1. monoclinic chromium fluoride (CrF2) (P2_1/c), uniaxially strained by +0.75% along [100]: LAK direction-averaged hole mass mh (harmonic mean) 5.585 mₑ, largest local spin magnetic moment μ_spin 3.746 μ_B [expt.: unstrained CrF2 (P21/c): ordered moment = 3.96 μB (for Cr, 4.2 K)]
2. orthorhombic tantalum vanadium oxide (Ta3VO8) (Cmmm): PET-OMat-S (machine-learned potential) bulk modulus K 182 GPa
3. Al7Ga2P3As6 (Cm): PET-OMAD-S (machine-learned potential) V/N 22.0 Å³ per atom
4. orthorhombic Ca2Cd2SbAsI2 (Fmm2), sheared by +2.4% between the [001] and [100] axes: DFT-PBE mean nearest-neighbor separation 2.799 Å, d_min(As–first shell) 2.568 Å, distance from arsenic to the furthest atom in its first coordination sphere 2.863 Å
5. rhombohedral LiY3Pd2Mg2 intermetallic (R-3m): DFT-PBE V/N 23.9 Å³ per atom
6. tetragonal barium ruthenium tin oxide (Ba2RuSnO6) (P4/mmm), (001) biaxial strain, ε = +1%: DFT (LDA) (remark: doubtful) spin polarisation near the Fermi level 2.15 %, largest local spin magnetic moment μ_spin 0.135 μ_B
7. hexagonal Ni2SeS (P-6m2): DFT-PBE lowest q = 0 optical phonon frequency ν_opt (minus sign if imaginary) 87.31 cm⁻¹
8. In8Te2Se3S3 (P3m1): PBE+D3(BJ) unit-cell parameter a 4.039 Å, lattice constant c 33.27 Å, mass per unit volume 5.323 g cm⁻³, mean nearest-neighbor separation 2.657 Å
9. rhombohedral sodium molybdenum oxide (NaMoO2) (R-3m), (0001) biaxial strain, ε = +1.2%: DFT-PBEsol unit-cell parameter a 2.860 Å, lattice constant c 17.61 Å, mass per unit volume 6.026 g cm⁻³, mean nearest-neighbor separation 2.170 Å, d_min(O–first shell) 2.129 Å, distance from oxygen to the furthest atom in its first coordination sphere 2.294 Å [expt.: unstrained NaMoO2 (α-NaFeO2 type, R-3m): a = 2.92, c = 17.12 Å]
10. rhombohedral ruthenium cobalt platinum silicide (RuCo2PtSi8) (R3m): LAK average DOS within approximately ±0.4 eV of the Fermi level 0.318 states/eV per atom
11. tetragonal barium titanium tin oxide (Ba2TiSnO6) (P4/mmm), (001) biaxial strain, ε = -0.5%: DFT-PBE (001) out-of-plane strain 0.346 %
12. SnMgO2 (P4mm): PBE0@PBE calculated Eg^dir 3.600 eV
13. orthorhombic TiSiO4 (Cmmm): rigid-ion Morse (force field) bulk modulus K 268 GPa
14. C15b MgCu4Sn: DFT-PBEsol (remark: doubtful) average DOS within approximately ±0.2 eV of the Fermi level 0.142 states/eV per atom
15. GeSiO4 (Cmmm), +2.4% biaxial strain in the (001) plane: DFT-PBEsol V/N 8.9 Å³ per atom
16. rhombohedral indium gallium sulfide (InGaS3) (R-3), uniaxial strain ∥ [0001]: +1.5%, transverse dimensions constant: r2SCAN+D3(BJ) E(ε) − E(0) 2.031 meV atom⁻¹, tension-positive uniaxial stress 2.162 GPa
17. 2H-WSe2, (0001) biaxial strain, ε = -1%: PBE+D3(BJ) V/N 19.5 Å³ per atom [expt.: unstrained WSe2 (P63/mmc): volume = 20.26 Å³/atom (diffraction)]
18. orthorhombic tin molybdenum selenide (SnMo3Se8) (Imm2): GFN1-xTB (tight binding) average DOS within approximately ±0.4 eV of the Fermi level 0.306 states/eV per atom
19. tetragonal titanium vanadium oxide (TiVO4) (I-4m2), pressurized to 16 GPa: DFT-PBEsol magnetic moment per atom 0.14 μB per atom
20. rhombohedral Gd2SeP (R-3m), (0001) biaxial strain, ε = +1.5%: DFT-PBE Fermi-surface average of vF 3.862 10⁵ m/s, largest local spin magnetic moment μ_spin 6.928 μ_B
21. TiMoS4 (P-6m2), -4.5% biaxial strain in the (0001) plane, other dimensions held: PBE+D3(BJ) average DOS within approximately ±0.2 eV of the Fermi level 0.187 states/eV per atom, E(ε) − E(0) 62.40 meV atom⁻¹, average in-plane stress (σxx + σyy)/2 (tensile > 0) -13.17 GPa
22. orthorhombic Mg4Pr5Mn2 intermetallic (Pbam): DFT-PBE V/N 27.6 Å³ per atom
23. trigonal indium aluminum nitride (InAlN2) (P3m1), (0001) biaxial strain, ε = +1.5%: MACE-MPA-0 (machine-learned potential) E(ε) − E(0) 5.045 meV atom⁻¹, average in-plane stress (σxx + σyy)/2 (tensile > 0) 3.920 GPa
24. tungsten rhenium sulfide (WReS4), nanosheet: WC vacuum work function 4.36 eV